Simulation summary

When BaAlBO3F2 [P-62c] is calculated with r2SCAN, the lattice constant a is 4.887 Å and the lattice constant c is 9.372 Å. Measurements on it find a = 4.888, c = 9.403 Å (single crystal, 296 K, single-crystal X-ray diffraction).
When Ag substituting for Si in orthorhombic PtSi [Pnma] (1 in 16) is calculated with r2SCAN, the lattice constant a is 5.635 Å, the lattice constant b is 3.581 Å, the lattice constant c is 6.018 Å, the mean distance from the doped site to its 8 nearest neighbours is 2.732 Å and the change in volume per atom is 0.721 %.
We ran r2SCAN on AlCuAgSc [F-43m] and found that its lattice constant a is 6.379 Å.
We ran r2SCAN on CsGaBiH [P3m1] and found that its lattice constant a is 4.564 Å and its lattice constant c is 6.676 Å.
When Hg at the Tl position (Hg_{Tl}) in TaTl3S4 [I-43m] (substitution level 1/12) is calculated with r2SCAN, the lattice constant a is 7.715 Å, the mean distance from the doped site to its 4 nearest neighbours is 2.995 Å and the change in volume per atom is -1.262 %.
We ran r2SCAN on Si substituting for Ga in Mg9InGa2 [P4/mmm] (1 in 8) and found that its lattice constant a is 4.378 Å, its lattice constant c is 12.98 Å, its mean distance from the doped site to its 12 nearest neighbours is 3.043 Å and its change in volume per atom is -0.391 %.
We ran r2SCAN on Ga substituting for Co in a sheet of CoPtSe4 (1 in 6) and found that its lattice constant a is 3.549 Å, its lattice constant b is 6.122 Å, its height between the outermost atoms is 2.893 Å, its mean distance from the doped site to its 6 nearest neighbours is 2.592 Å and its change in area per atom is 1.422 %.
We ran PBEsol on Pt at the Ni position (Pt_{Ni}) in NiCoRu [I4mm] (substitution level 1/9) and found that its lattice constant a is 2.557 Å, its lattice constant c is 10.61 Å, its mean distance from the doped site to its 12 nearest neighbours is 2.577 Å and its change in volume per atom is 1.688 %.
When Al4AgLaGe2 [R-3m] is calculated with r2SCAN, the lattice constant a is 4.252 Å and the lattice constant c is 32.05 Å.
When In substituting for Cd (next to 2 S and 2 Se) in Cd4SSe2Te [Amm2] (12.5% In) is calculated with r2SCAN, the lattice constant a is 4.418 Å, the lattice constant b is 8.778 Å, the lattice constant c is 12.43 Å, the mean distance from the doped site to its 4 nearest neighbours is 2.718 Å and the change in volume per atom is 2.072 %.
We ran HSE06 on Ru substituting for W in scheelite-type BaWO4 [I41/a] (10% Ru) and found that its lattice constant a is 5.648 Å, its lattice constant c is 12.75 Å, its mean distance from the doped site to its 4 nearest neighbours is 1.758 Å and its change in volume per atom is -0.091 %.
We ran HSE06 on AlZn2AgSe4 [I-42m] and found that its lattice constant a is 5.839 Å and its lattice constant c is 11.24 Å.